Ga2Al2GeO8 (No. 12); MACE-MPA-0+D3(BJ) (machine-learned potential); Hill-averaged shear modulus GH: 81.21 GPa; isotropic Young's modulus in the Voigt–Reuss–Hill (VRH) scheme: 209.7 GPa; Poisson's ratio (Voigt–Reuss–Hill average): 0.291; longitudinal acoustic velocity (polycrystalline average): 7.646 km/s; transverse elastic wave velocity in the polycrystal: 4.151 km/s; Debye temperature derived from elastic moduli: 626.2 K
ScBiAl2O6 (No. 123); r2SCAN meta-GGA; conduction-band effective mass: 0.64 mₑ
WNbC (No. 156); PET-OMat-S (machine-learned potential); bulk elastic modulus: 251 GPa
Nb3AsP2 (Imm2), +2% uniaxial strain along [100], other dimensions held; PET-OMat-S (machine-learned potential); strain energy: 5.843 meV/atom; stress along the uniaxial loading direction (positive for tension): 5.477 GPa
HfSnSi2O8 (No. 119); DFT (PBE); ΔHf: -2.58 eV/atom
AlNbO4 (No. 115), at 5 GPa; GLLB-SC (remark: doubtful); conduction-band effective mass: 1.03 mₑ
Ba2RuTaO6 (No. 225); DFT-LDA; ΔHf: -2.92 eV/atom
Re2Se3Te (P3m1); PBE+D3(BJ); mean atomic volume: 20.4 Å³/atom
VSn2S6 (P-3m1), at 3 GPa; r²SCAN+rVV10; magnetic moment: 0.11 μB per atom
4H-Ge, -1.5% biaxial strain in the (0001) plane; GFN1-xTB (tight binding); mean atomic volume: 23.9 Å³/atom; vs experiment: unstrained Ge (Fd-3m): volume = 22.63 Å³/atom (diffraction)
Al4PAs3 (Amm2), +2.25% biaxial strain in the (001) plane; GFN1-xTB (tight binding); strain energy: 5.186 meV/atom; mean in-plane stress σ∥ (positive = tensile): 1.654 GPa
ordered Sn0.1Si0.4Ge0.5 (No. 160), -2% biaxial strain in the (0001) plane; MACE-MPA-0 (machine-learned potential); mean atomic volume: 22.5 Å³/atom